Calculated properties

We ran r²SCAN+U on CaCoF5 [C2/c] and found that its enthalpy of formation is -3.1 eV per atom.

When trigonal Rb₂Ta₄O₁₁ [P3̄m1] is calculated with r²SCAN, the enthalpy of formation is -2.9 eV per atom.

When triclinic CsFeBr₄ [P1̄] is calculated with r²SCAN+rVV10, the enthalpy of formation is -1.2 eV per atom.

We ran r²SCAN on tetragonal Sr₂CrIrO₆ [I4/m] and found that its enthalpy of formation is -2.3 eV per atom.

We ran r²SCAN+U+rVV10 on triclinic Fe₃NBr₄ [P1] and found that its enthalpy of formation is -0.4 eV per atom.

When orthorhombic La₃Sn₄ [Cmcm] is calculated with PBE, the enthalpy of formation is -0.8 eV per atom.

As measured, CsCdBr3 (P63/mmc) has a formation enthalpy of -743 kJ/mol (powder, 298.1 K, solution calorimetry). When hexagonal CsCdBr₃ is calculated with r²SCAN, the enthalpy of formation is -1.5 eV per atom.

We ran r²SCAN+rVV10 on monoclinic Bi [C2] and found that its enthalpy of formation is 0.1 eV per atom.

In experiments on KCN (Fm-3m), the formation enthalpy is -113 kJ/mol (298 K). When monoclinic KCN [Cc] is calculated with r²SCAN, the enthalpy of formation is -0.4 eV per atom.

We ran r²SCAN+rVV10 on tetragonal Sr₂TaMoO₆ [I4/m] and found that its enthalpy of formation is -3.0 eV per atom.

We ran r²SCAN on triclinic LiH₅TeO₆ [P1] and found that its enthalpy of formation is -1.2 eV per atom.

When Li4Nb3O6F3 [P-62m] (no spin) is calculated with r²SCAN, the enthalpy of formation is -2.8 eV per atom.

When rhombohedral GeH₄ [R3] is calculated with r²SCAN+rVV10, the enthalpy of formation is 0.2 eV per atom.

When trigonal Tl₂Pb₂Si₂O₇ [P3̄m1] is calculated with r²SCAN+rVV10, the enthalpy of formation is -2.0 eV per atom.

When orthorhombic Rh₅Ga₂As [Pbam] is calculated with r²SCAN, the enthalpy of formation is -0.5 eV per atom.

When monoclinic YCrSbO₆ [C2] is calculated with r²SCAN+U, the enthalpy of formation is -2.5 eV per atom.

When orthorhombic LaNi₄Pt [Cmmm] is calculated with r²SCAN, the enthalpy of formation is -0.4 eV per atom.

When Cs3LuCl6 [I4/m] is calculated with r²SCAN+rVV10, the enthalpy of formation is -2.5 eV per atom.

When tetragonal LuY₂Pt₂ [P4/mbm] is calculated with r²SCAN, the enthalpy of formation is -1.1 eV per atom.

When monoclinic LiMoO₂ [C2/c] is calculated with r²SCAN, the enthalpy of formation is -2.0 eV per atom.

We ran PBE on tetragonal CaBe₂GeSi [I4mm] and found that its enthalpy of formation is -0.2 eV per atom.

When trigonal NaLi₄I₅ [P3m1] is calculated with r²SCAN+rVV10, the enthalpy of formation is -1.4 eV per atom.

When triclinic Na₁₃Ni₇O₂₀ [P1̄] is calculated with r²SCAN+U, the enthalpy of formation is -1.3 eV per atom.

We ran PBE on rhombohedral Li₆Ti₂B₆F₅ [R3̄m] and found that its enthalpy of formation is -1.9 eV per atom.